formula & space group & case & method & remark & result & lab value \\
\hline
chalcopyrite CuInSe2 & I-42d & Sb substituting for Se, 1 in 16 & HSE06 hybrid DFT & - & calculated max. energy gap near E$_{F}$ 0.308 eV; calculated gap between the highest occupied and lowest unoccupied levels 0.000 eV & undoped CuInSe2 (chalcopyrite, I-42d): band gap = 1.04 eV (300 K) \\
Bi$_{2}$Sr$_{2}$O$_{5}$ & P2$_{1}$/m & Zn incorporated on the Bi sublattice (site 2 of 2), 1 in 8 & PBE0 & doubtful & calculated max. energy gap near E$_{F}$ 2.133 eV & - \\
CaAl2O4 & P21/m & Sr substituting for Ca, 1 in 4 & EV93 & - & calculated max. energy gap near E$_{F}$ 5.523 eV; calculated gap between the highest occupied and lowest unoccupied levels 5.523 eV & - \\
Mg$_{2}$C$_{3}$ & C2/m & Pb incorporated on the Mg sublattice, 6.25% Pb & evGW0@r²SCAN & - & calculated max. energy gap near E$_{F}$ 2.181 eV; calculated gap between the highest occupied and lowest unoccupied levels 2.181 eV & - \\
PtCa$_{2}$O$_{4}$ & Cmmm & - & GGA-PBEsol & - & calculated max. energy gap near E$_{F}$ 1.280 eV; calculated gap between the highest occupied and lowest unoccupied levels 1.280 eV & - \\
MgHg3Se2Te2 & Pmm2 & Sb substituting for Se (next to 4 Hg), 1 in 8 & HSE06 hybrid DFT & - & calculated max. energy gap near E$_{F}$ 0.227 eV; calculated gap between the highest occupied and lowest unoccupied levels 0.000 eV & - \\
InAg$_{2}$BSe$_{4}$ & I$\bar{4}$ & Tl incorporated on the In sublattice, 1 in 4 & r²SCANh & - & calculated max. energy gap near E$_{F}$ 1.296 eV; calculated gap between the highest occupied and lowest unoccupied levels 1.296 eV & - \\
Mn$_{3}$Cs$_{2}$Se$_{4}$ & Ibam & - & HSE06 hybrid DFT & not the ground state & calculated max. energy gap near E$_{F}$ 2.457 eV; calculated gap between the highest occupied and lowest unoccupied levels 2.457 eV; highest spin magnetic moment among all atomic sites 4.591 Bohr magnetons & - \\
SnB2TiO6 & R-3 & Bi substituting for Ti, 1 in 4 & HSE06 hybrid DFT & doubtful: the cells may differ in a second way, such as a distortion that only some of them made, so their differences needn't come from the stated change & calculated max. energy gap near E$_{F}$ 1.538 eV; calculated gap between the highest occupied and lowest unoccupied levels 1.538 eV & - \\
Sc2S3 & Fddd & I substituting for S (site 2 of 2), 1 in 24 & TASK & - & calculated max. energy gap near E$_{F}$ 1.972 eV; calculated gap between the highest occupied and lowest unoccupied levels 0.000 eV & undoped Sc2S3 (Fddd): band gap = 2.8 eV \\
Cd$_{3}$MgSeTe$_{3}$ & R3m & - & GW (G₀W₀@r²SCAN) & - & calculated max. energy gap near E$_{F}$ 1.700 eV; calculated gap between the highest occupied and lowest unoccupied levels 1.700 eV & - \\
Ba2CrNbO6 & Fm-3m & Sc substituting for Cr, 1 in 4 & DD-RSH-CAM & not the ground state & calculated max. energy gap near E$_{F}$ 4.697 eV; calculated gap between the highest occupied and lowest unoccupied levels 4.697 eV; total magnetization of the cell 9 Bohr magnetons; highest spin magnetic moment among all atomic sites 2.682 Bohr magnetons & - \\
Na$_{4}$Ag$_{2}$SbBi & Amm2 & neutral Ag monovacancy, 32-atom cell & HSE06 hybrid DFT & - & calculated max. energy gap near E$_{F}$ 0.536 eV; calculated gap between the highest occupied and lowest unoccupied levels 0.000 eV & - \\
Rh$_{2}$BaF$_{12}$ & P$\bar{1}$ & O incorporated on the F sublattice (site 2 of 6), 1 in 24 & HSE06+D3(BJ) & doubtful & calculated max. energy gap near E$_{F}$ 1.992 eV & - \\
cubic CaSiO$_{3}$ perovskite & Pm$\bar{3}$m & S incorporated on the O sublattice, 1 in 24 & TPSSh & - & calculated max. energy gap near E$_{F}$ 3.881 eV; calculated gap between the highest occupied and lowest unoccupied levels 3.881 eV & - \\
HfO$_{2}$ & P4$_{2}$/nmc & Co incorporated on the Hf sublattice, 25% Co & HISS & doubtful & calculated max. energy gap near E$_{F}$ 3.015 eV & undoped HfO2 (P21/c): band gap = 5.9 eV \\
ZrHf$_{4}$S$_{9}$Se & P3m1 & - & GGA-PBEsol & - & calculated max. energy gap near E$_{F}$ 0.396 eV; calculated gap between the highest occupied and lowest unoccupied levels 0.396 eV & - \\
AgCuCdSnSe4 & I-4 & S substituting for Se, 1 in 20 & HSE06 hybrid DFT & - & calculated max. energy gap near E$_{F}$ 0.722 eV; calculated gap between the highest occupied and lowest unoccupied levels 0.722 eV & - \\
Cd5HgS3Se3 & Cm & Ga substituting for Cd (site 1 of 5), 1 in 15 & GGA-PBEsol & - & calculated max. energy gap near E$_{F}$ 0.424 eV; calculated gap between the highest occupied and lowest unoccupied levels 0.000 eV & - \\
MnMg$_{3}$N$_{3}$ & Cmcm & C incorporated on the N sublattice (6-fold site), 1 in 12 & HSE06 hybrid DFT & - & calculated max. energy gap near E$_{F}$ 1.395 eV; calculated gap between the highest occupied and lowest unoccupied levels 1.395 eV; total magnetization of the cell 1 Bohr magnetons; highest spin magnetic moment among all atomic sites 1.847 Bohr magnetons & - \\
TaSr$_{2}$NO$_{3}$ & Cmcm & P incorporated on the N sublattice, 16.7% P & mBEEF & - & calculated max. energy gap near E$_{F}$ 0.970 eV; calculated gap between the highest occupied and lowest unoccupied levels 0.970 eV & - \\
SnRhZrLi & F$\bar{4}$3m & - & HSE12s & - & calculated max. energy gap near E$_{F}$ 1.604 eV; calculated gap between the highest occupied and lowest unoccupied levels 1.604 eV & - \\
La2YLuO6 & P21/c & neutral La-on-Y antisite, 40-atom cell & r²SCAN+D3(BJ)-ATM & - & calculated max. energy gap near E$_{F}$ 4.649 eV; calculated gap between the highest occupied and lowest unoccupied levels 4.649 eV & - \\
Zn$_{2}$CdMgTe$_{4}$ & R3m & As incorporated on the Te sublattice (next to 1 Cd and 3 Zn), 1 in 16 & GGA-PBEsol & - & calculated max. energy gap near E$_{F}$ 0.949 eV; calculated gap between the highest occupied and lowest unoccupied levels 0.000 eV & - \\